crystal, symmetry, case, theory, remark, result, measured
Nb6Cr7, R-3m, "(01-12) surface, no spin", DFT (PBEsol), -, WF 4.4 eV, -
Y3HfIr4, P4/mmm, compare: mixture, DFT (PBEsol), -, band gap calculated with the PBEsol functional 0.00 eV, -
orthorhombic SmCoGa4, #63, (010)-oriented surface, RPBE, -, DFT (RPBE) adsorption energy for C* 3.02 eV; DFT (RPBE) adsorption energy for O* -0.95 eV; RPBE adsorption energy of C relative to that of O 3.98 eV, -
rhombohedral Fe7PtSe16, #148, (01-12)-oriented surface, r2SCAN meta-GGA, -, surface energy 0.6 J/m2, -
hexagonal Zr5Pb3Te, #193, (0001)-oriented surface, r2SCAN meta-GGA, -, WF 3.6 eV, -
orthorhombic ZrTa3C4, #65, -, r2SCAN meta-GGA, -, formation energy per atom -0.8 eV/atom, -
hexagonal Re3Co, #194, -, r2SCAN meta-GGA, -, shear modulus 180 GPa; Young's modulus 461 GPa, -
MgCu2-type BaPt2, -, (331)-oriented surface, r2SCAN meta-GGA, -, surface energy 0.9 J/m2, -
BiScSe3, P21/m, -, HSE06 hybrid DFT, -, atomic volume 29 Å^3/atom, -
orthorhombic Ag3PSe4, #31, -, a search for surface states (r²SCAN), -, theoretical band gap narrowing due to unoccupied surface states 0.00 eV; theoretical extent of occupied surface states into the band gap 0.10 eV; theoretical portion of the bandgap spanned by surface states 0.10 eV, -
orthorhombic Sm4O4Se3, #38, -, G0W0 from r²SCAN, 4f levels left out, theoretical fundamental band gap from G₀W₀ 2.46 eV, band gap = 1.9 eV (diffuse reflectance)
monoclinic WTe16Se7O56, #8, -, HSE06+D3, -, density 5.06 g/cm^3; energy above the convex hull of competing phases 33 meV/atom, -
orthorhombic KAg2TaSe4, #40, -, G0W0 from r²SCAN (with r²SCAN's spin-orbit coupling added), -, theoretical minimum direct band gap (G0W0+SOC) 2.86 eV; theoretical difference between the direct and fundamental band gaps (G0W0+SOC) 0.03 eV, -
orthorhombic LiLaAl, #74, -, r2SCAN meta-GGA, the magnetic order is undecided, largest atom-resolved magnetic moment 0.07 μ_B; magnetisation μ_0M 0.04 T; absolute value of the spin polarization at E_F 12 %, -
tetragonal Al2AsP, #115, -, r²SCANh, -, total magnetic moment per atom 0.0 μB per atom, -
monoclinic K2Cr2O7, #15, -, r2SCAN meta-GGA, -, density 2.75 g/cm^3; energy above the convex hull of competing phases -34 meV/atom; E_coh 4.63 eV/atom, "K2Cr2O7 (P-1): cohesive energy = 4777.4 kJ/mol, or 4.5013 eV per atom (298 K); K2Cr2O7 (lopezite, P-1): density = 2.68 g/cm³"
hexagonal Zr5Ga3C, #193, (11-20)-oriented surface, r2SCAN meta-GGA, -, surface energy 1.9 J/m2, -
rhombohedral La2PS, #166, -, r²SCAN+rVV10, -, atomic volume 26 Å^3/atom, -
Hg3Cd8MoTe12, P1, -, r²SCAN+rVV10, -, atomic volume 34 Å^3/atom, -
tetragonal Ce2SnO2, #139, -, r2SCAN meta-GGA, -, total magnetic moment per atom 0.0 μB per atom, -
monoclinic Cu3Ga3Te4Se2, #5, -, HSE06 hybrid DFT, -, theoretical minimum vertical gap between the valence and conduction bands 1.31 eV, -
monoclinic La2Co, #12, O_i, r²SCAN+rVV10, with a doubt in its output, O binding energy (one added atom) 5.73 eV, -
rhombohedral CaMg2Ni9, #166, -, r2SCAN meta-GGA, -, surface energy of the most stable facet and termination 1.07 J/m2; electron work function for the energetically most favorable surface orientation and termination 2.69 eV, -
monoclinic Cd11Ti(CN2)12, #12, (110)-oriented surface, r2SCAN meta-GGA, -, surface energy 0.4 J/m2, -
monoclinic CdSnSbP, #9, -, HSE06 with spin-orbit coupling, -, "valley splitting Δ_v of the valence band edge at the HSE06 level 0.000 meV; HSE06 lowest direct band gap minus fundamental band gap, both including spin–orbit coupling 0.00 eV", -
tetragonal Ti5SiSb2, #140, -, r²SCAN+rVV10, -, formation energy per atom -0.7 eV/atom, -
cubic Sc2OsZn, #225, (111)-oriented surface, r²SCAN+rVV10, -, WF 3.4 eV, -
trigonal BiGeTe3, #162, -, HSE06 hybrid DFT, -, theoretical minimum vertical gap between the valence and conduction bands 0.77 eV; theoretical fundamental gap including spin–orbit effects 0.10 eV, -
FeB-type MnB, #62, -, "r²SCAN, from the Fermi surface", -, average Drude plasma frequency 2.72 eV, -
hexagonal Ti3V2Ge3, #193, (0001)-oriented surface, r2SCAN meta-GGA, -, NH3 adsorption energy ΔE_ads in the molecular state from r2SCAN -1.12 eV, -
orthorhombic ZrPtGa, #62, -, r2SCAN meta-GGA, -, formation energy per atom -1.0 eV/atom, -
monoclinic In2TeSe2, #9, -, r²SCAN+rVV10, -, total magnetic moment per atom 0.0 μB per atom, -